Calculated properties

| Formula | Space group | Case | Method | Result | lab value |
|---|---|---|---|---|---|
| NaLiTa2O6 | R32 | - | r²SCAN | theoretical band gap 3.48 eV | - |
| cubic BaGd | Pm-3m | - | r²SCAN | magnetic moment per atom 3.96 μ_B/atom | - |
| WRe3O12 | Pmm2 | -0.8% uniaxial strain along [100] | rVV10 | lattice constant a 3.745 Å; lattice parameter b 3.802 Å; unit-cell parameter c 14.15 Å; density 7.703 g/cm^3; nearest-neighbor distance averaged over all atoms 1.819 Å; shortest W nearest-neighbour distance 1.714 Å | - |
| monoclinic NbWSi4 | C2/m | under biaxial strain of -2% in the (001) plane | GGA-PBEsol | V/N 13.5 Å^3/atom | - |
| In2GaAlS6 | R3 | - | MACE-MPA-0 (machine-learned potential) | G_VRH 26.06 GPa; Hill-averaged Young's modulus 70.55 GPa; C11 127.3 GPa; C12 72.38 GPa; C13 49.01 GPa; C33 128.3 GPa | - |
| Cu2In2Se3S | C2 | +1.6% uniaxial strain along [010], other dimensions held | SevenNet-l3i5+D3(BJ) (machine-learned potential) | energy relative to the unstrained structure 1.454 meV/atom; axial stress under uniaxial loading (tensile positive) 1.218 GPa | - |
| trigonal AlGaN2 | P3m1 | - | PBE+SOC | theoretical Eg (direct) 2.757 eV | - |
| alpha-PbO2-type tin dioxide | Pbcn | [100] axis strained by -2.25%, remaining dimensions unchanged | HSE03 | theoretical band gap 3.09 eV | SnO2 (Pbcn): band gap = 3.74 eV (film, optical transmission) |
| monoclinic RuPt2NiGe4 | Pm | uniaxial [010] strain of -1.5% | GGA-PBEsol | V/N 15.1 Å^3/atom | - |
| Pd6GeSi2 | P-62m | +1% uniaxial strain along [11-20] | LAK | V/N 15.3 Å^3/atom | - |
| rhombohedral BaTiO3 | R3m | -1% uniaxial strain along [0001] | GW (G0W0 from PBE) | theoretical band gap 4.19 eV | unstrained BaTiO3 (tetragonal, P4mm): band gap = 3.3 eV |
| orthorhombic SnGe3O8 | Cmmm | - | GGA-PBE | longest Sn–neighbour distance in the first coordination sphere 2.076 Å | - |
| rhombohedral bismuth ferrite | R3m | - | GGA-PBE | magnetic moment per atom 0.62 μ_B/atom | BiFeO3 (perovskite): saturation moment per atom = 0.01 μB (in a saturating field, 5 K, weak ferromagnetism of canted antiferromagnet, epitaxial film, SQUID magnetometry) |
| paraelectric lithium niobate | R-3c | at p = 20 GPa | GGA-PBE | lattice constant a 5.051 Å; unit-cell parameter c 13.26 Å; density 5.029 g/cm^3; nearest-neighbor distance averaged over all atoms 1.863 Å; shortest Nb nearest-neighbour distance 1.953 Å; longest Nb–neighbour distance in the first coordination sphere 1.953 Å | LiNbO3 (R-3c) at ambient pressure: a = 5.138, c = 13.499 Å (diffraction); LiNbO3 (trigonal, R3c) at ambient pressure: density = 4.64 g/cm³ (X-ray density) |
| cubic AgAu2Bi | F-43m | - | r²SCAN | electronic DOS in a window of about ±0.2 eV centered on the Fermi energy 0.374 states/eV per atom; Fermi velocity averaged over the Fermi surface 10.30 10⁵ m/s | - |
| GeBi2STe3 | - | 2D sheet, uniaxially strained in-plane by +1.5%, normal to a shortest lattice vector | DFT-LDA | energy relative to the unstrained structure 1.048 meV/atom; uniaxial membrane stress (negative in compression) 1.214 N/m | - |